According to PBEsol, Ra2CdSeO6 [Fm-3m] has a calculated band-gap energy of 0.00 eV.

According to GAM, CsNaAuBi [Ama2] has a calculated smallest valence-to-conduction band gap at the same k-point of 0.451 eV.

At the r2SCAN level, Zr2AlC [P63/mmc] (constrained to the Nb2AlC lattice) shows a mean nearest-neighbor separation of 2.361 Å and an avg. NN distance at the Zr site (3 neighbors) of 2.200 Å.

At the r2SCAN level, KFeO6Cl [P312] shows an atomic volume of 12.7 Å3/atom.

At the r2SCAN+D3(BJ)-ATM level, RbMgInBr6 [P312] (remark: without LO-TO splitting) shows a highest Γ-point phonon frequency of 254 1/cm.

According to MEAM (force field), MoPd4 [R-3m] has a lowest zone-center optical phonon frequency (negative if imaginary) of 57.97 1/cm.

According to r2SCAN, Ba2Bi2O2S3 [C2/m] (biaxial ε∥ = -0.75%, (100) plane) has a calculated smallest valence-to-conduction band gap at the same k-point of 2.054 eV.

According to Stillinger-Weber (force field), CdS [P3121] (remark: doubtful) has an atomic volume of 24.3 Å3/atom. Experimentally, CdS (F-43m) has a volume of 24.81 Å³/atom (diffraction).

According to PBEsol, ordered YSe0.5S0.5 [R3m] has a lowest zone-center optical phonon frequency (negative if imaginary) of 143.2 1/cm.

At the r2SCAN level, CuAgCdGeS3Se [P1] shows an atomic volume of 22.1 Å3/atom.

At the PET-MAD-S 1.6 (machine-learned potential) level, FrCsAgInCl6 [F-43m] shows an atomic volume of 29.1 Å3/atom.

At the PBEsol level, K2CaH3F [Immm] (biaxial ε∥ = -0.5%, (001) plane) shows an elastic strain energy of 0.310 meV atom⁻¹ and an average in-plane normal stress (+ tensile, − compressive) of -0.365 GPa.

At the r2SCAN level, Mg2CdSc6In3 [C2/m] (biaxial ε∥ = -1.2%, (100) plane) shows a first-shell Cd bond distance (max.) of 3.267 Å and a relative change in the (100) interplanar spacing of 0.893 %.

At the PBEsol level, Hf4AgN2S [P-6m2] shows a single-crystal elastic constant C33 of 294.6 GPa, a single-crystal elastic constant C44 of 87.17 GPa, an isotropic Poisson ratio (VRH) of 0.294, a polycrystalline longitudinal sound velocity of 4.889 km s⁻¹, a speed of sound (shear waves, polycrystal) of 2.643 km s⁻¹ and a ΘD (elastic) of 357.4 K.

At the HSE06 level, Sc3In2YN6 [Amm2] shows a calculated band-gap energy of 1.64 eV.

According to PET-OMAD-S (machine-learned potential), ordered MgSe0.5Te0.5 [P3m1] (at 1.5 GPa) has a lowest zone-center optical phonon frequency (negative if imaginary) of 35.84 1/cm, an isotropic average of the lattice thermal conductivity tensor at room temperature of 5.235 W/m·K, a phonon thermal conductivity κph in the plane normal to c at room temperature of 5.435 W/m·K, a c-axis component of the lattice thermal conductivity tensor at room temperature of 4.836 W/m·K and an isotropic average of the lattice thermal conductivity tensor at room temperature in the absence of isotopic disorder of 5.382 W/m·K.